Computed values

Q: What does LDA give for Hf2Zr2SnS10 (space group R-3m)?
A: The density of states within about 0.4 eV of the Fermi level is 0.283 states/eV per atom.

Q: What does HSE06@PBE give for MgZn₅O₆ (space group Cm, #8)?
A: The computed band gap is 2.81 eV.

Task: estimate the PBE result for a free-standing 2D crystal of TiSnS₄ (biaxial in-plane strain ε = +1%).
Answer: ionization energy 6.47 eV

Task: estimate the rVV10 result for Nb₂Si₄C₅ (space group R3̄m, #166).
Answer: density 4.655 g/cm³, mean distance to the nearest neighbour 1.975 Å, lattice constant a 3.106 Å, lattice constant c 45.88 Å and mean distance from the Nb site to its 3 nearest neighbours 2.155 Å

Q: What does optB88-vdW give for HfTi₄Se₁₀ (space group P3̄m1, #164) ((0001) in-plane biaxial strain of +1.2%)?
A: The density of states within about 0.4 eV of the Fermi level is 0.275 states/eV per atom, the energy relative to the unstrained cell is 2.747 meV/atom and the mean in-plane stress, positive in tension is 1.525 GPa.

Q: What does LDA give for WSTe (space group R3m)?
A: The formation energy is -0.48 eV/atom.

Q: What does r2SCAN give for LaNbO4 (space group Cmmm)?
A: The hole mass (harmonic mean over directions) is 1.310 m_e.

Q: What does PBEsol give for ZrTi₃O₈ (space group Cm, #8) (+3% strain along [100], no Poisson relaxation)?
A: The energy relative to the unstrained cell is 6.153 meV/atom and the uniaxial stress, positive in tension is 5.808 GPa.

Task: estimate the PBEsol result for Sc₂GaAl₂N₅ (space group R3m, #160) (in the In₂GaAl₂N₅ lattice).
Answer: computed band gap 2.64 eV

Task: estimate the GFN1-xTB (tight binding) result for willemite-II silicon nitride (+2% strain along [111], no Poisson relaxation).
Answer: lowest optical phonon at the zone centre (negative if imaginary) 235.2 cm⁻¹

Task: estimate the RPBE result for In₂Ga₃ScN₆ (space group P3m1, #156).
Answer: computed smallest direct gap 0.873 eV

Task: estimate the PBE result for TaNbMo₂ (space group Pmmm, #47) (shear strain of +1.5% between the [010] and [001] directions).
Answer: computed band gap 0.00 eV

Task: estimate the LDA result for silicon diselenide (space group I4̄2d, #122).
Answer: formation energy -0.39 eV/atom
In the lab, SiSe2 (Ibam) shows a formation enthalpy of -180 kJ/mol (298 K, thermochemical tables).

Task: estimate the PBEsol result for Mg2HfSnO6 (space group P4/mmm) (remark: doubtful).
Answer: hole mass (harmonic mean over directions) 1.701 m_e

Q: What does PBE give for In₂GaAl₃N₆ (space group Cm, #8) ((001) in-plane biaxial strain of -2.4%)?
A: The volume is 12.1 Å³/atom.

Q: What does HSEsol give for cadmium manganite (space group Fddd, #70)?
A: The computed smallest direct gap is 2.926 eV and the largest spin moment on one atom is 3.760 μB.

Task: estimate the PBE+D3(BJ) result for Mo₃WS₈ (space group Imm2, #44) (+0.5% strain applied along the [100] axis).
Answer: longest distance from W to its first shell of neighbours 2.407 Å and mean transverse strain -0.089 %

Task: estimate the LAK result for Pt₄GeV (space group P6̄m2, #187) ((0001) in-plane biaxial strain of +2.4%).
Answer: spin polarisation near the Fermi level 42.18 % and largest spin moment on one atom 1.669 μB

Q: What does HSE06 give for SnO2 (space group P42/mnm) (on the lattice of RuO2)?
A: The computed smallest direct gap is 4.433 eV.
In the lab, unstrained SnO2 (P42/mnm) shows a band gap of 3.3 eV (powder, diffuse-reflectance absorption edge).

Q: What does PBE+D3(BJ) give for ZnNTe₃ (space group C2/m, #12) (remark: doubtful)?
A: The mean distance to the nearest neighbour is 2.244 Å.

Task: estimate the PET-OMAD-S (machine-learned potential) result for Hf₂Zr₂TiN₅ (space group I4mm, #107) (shear strain of +2.4% between the [001] and [110] directions).
Answer: energy relative to the unstrained cell 2.180 meV/atom and shear stress 2.577 GPa

Q: What does r2SCAN+D3(BJ) give for SnF2Br2 (space group Cmmm) (+1.2% biaxial strain in the (010) plane)?
A: The mean electron effective mass is 0.43 m_e.

Task: estimate the r2SCAN result for ScSiGeNbO₈ (space group I4̄m2, #119).
Answer: lattice constant a 6.554 Å, lattice constant c 6.061 Å, density 4.676 g/cm³ and mean distance to the nearest neighbour 1.747 Å

Task: estimate the PBEsol result for layered lithium nickel oxide ((0001) in-plane biaxial strain of +3.6%).
Answer: strain normal to the (0001) plane -2.513 %

Q: What does SevenNet-0 (machine-learned potential) give for CoFeNi₆ (space group Cmmm, #65) (remark: without LO-TO splitting)?
A: The highest zone-center phonon frequency is 297 cm-1.

Task: estimate the LDA result for rock-salt YSb (space group Fm-3m).
Answer: volume 27.7 Å³/atom
Measurements on YSb (Fm-3m) find a volume of 29.28 Å³/atom (diffraction).

Q: What does GW (G₀W₀@PBE) give for SnC₃ (space group P4̄m2, #115)?
A: The computed band gap is 0.72 eV.

Q: What does r2SCAN give for indium germanate (space group Fd3̄m, #227) ((001)-plane biaxial strain: +2%, cell clamped out of plane) (remark: doubtful)?
A: The hole mass (harmonic mean over directions) is 1.805 m_e and the energy relative to the unstrained cell is 12.78 meV/atom.

Task: estimate the rigid-ion Morse (force field) result for cubic strontium stannate (space group Pm3̄m, #221) (at 2.5 gigapascals).
Answer: volume 13.3 Å³/atom
In the lab, SrSnO3 (Pnma) at ambient pressure shows a volume of 13.07 Å³/atom (diffraction).

Q: What does r2SCAN give for Sn₃SeTe₂ (space group P3̄m1, #164)?
A: The lowest optical phonon at the zone centre (negative if imaginary) is -49.52 cm⁻¹.

Task: estimate the PBE+D3(BJ) result for ZrVS₄ (space group P3̄m1, #164) ((0001) in-plane biaxial strain of +1%).
Answer: largest spin moment on one atom 1.033 μB, energy relative to the unstrained cell 1.936 meV/atom and mean in-plane stress, positive in tension 1.550 GPa

Q: What does HSEsol give for MgAuP (space group P6̄2m, #189) (in the MgAgP lattice)?
A: The computed band gap is 0.00 eV.